First-principles data

Formula  Symmetry  measured  Theory  Calculated band gap [eV]
LuScO3 (lutetium scandate)  Pnma, #62  -  HSE06  6.4
Mn3Co3Ga2C  P4_2/mmc, #131  -  r2SCAN  0.0
CoCrO4  Cmmm  -  r2SCAN+U  0.0
MoCl3 (molybdenum trichloride)  C2/m, #12  -  PBE  1.2
Mg2Ni4GeO8  I4/mmm  -  r2SCAN+U  3.5
NaPd4Si4  I422, #97  -  r2SCAN  0.0
NaAlH4 (sodium aluminum hydride)  P-43m, #215  -  PBE  4.6
Sr2BN2Br  R-3m, #166  -  r2SCAN+rVV10  2.8
RbGd2CuSe4  Cmcm, #63  -  PBE  0.9
TaReFe2B2  Pmn2_1, #31  -  r2SCAN  0.0
Li2CrH7  I4/mmm, #139  -  HSE06  1.9
CsBF4  I41/amd  -  PBE  7.6
HfTi2N3Br3  Pmmn, #59  -  HSE06  1.5
ordered CuHgSeI0.5Br0.5  P2_1, #4  -  HSE06+D3  1.8
periclase (magnesium oxide)  -  band gap 7.5 eV (rocksalt, approximate value)  HSE06  6.6
Ca3N2 (calcium nitride)  C2/m, #12  Ca3N2 (α, anti-bixbyite, Ia-3): band gap 1.55 eV  r2SCAN  1.9
KZn4Sb3  P4/mmm  -  HSE06  0.0
ordered Na0.8Li0.2F  Immm, #71  -  HSE06  8.9
BaFeO2(OH)  Ima2, #46  -  HSE06  3.5
Mg2MnTiO6  R3, #146  -  PBE  2.1
Cs2KAs  F-43m  -  HSE06  1.5
SrS2 (strontium disulfide)  I4/mcm, #140  SrS2 (C2/c): band gap 2.47 eV (nanostructure, diffuse reflectance)  DD-r2SCANH with spin-orbit coupling  3.0
Na2SiO3 (sodium metasilicate)  Cmc2_1, #36  -  r2SCANh  5.5
KLiZrF6  P-31c, #163  -  PBE  7.1
Li3BiO3  R-3  -  HSEsol  3.8
KNaO  P4/nmm, #129  -  r2SCAN  3.0
ordered Bi2Se1.5S1.5  Pmc2_1, #26  -  HSE06  1.7
TlPdF3  P63/mmc  -  HSE06  3.8
ilmenite-type sodium niobate  R-3, #148  NaNbO3 (Pbcm): band gap 3.4 eV (approximate typical value)  DD-r2SCANH with spin-orbit coupling  7.0
MgP2O6 (magnesium metaphosphate)  I-42m, #121  -  DD-r2SCANH  11.2
LuYAl2O6  P2_1/m, #11  -  r2SCAN  6.5
LuAgMo2O8  I-4  LuAgMo2O8 (scheelite-type, I41/a): band gap 3.08 eV  r2SCANh  3.1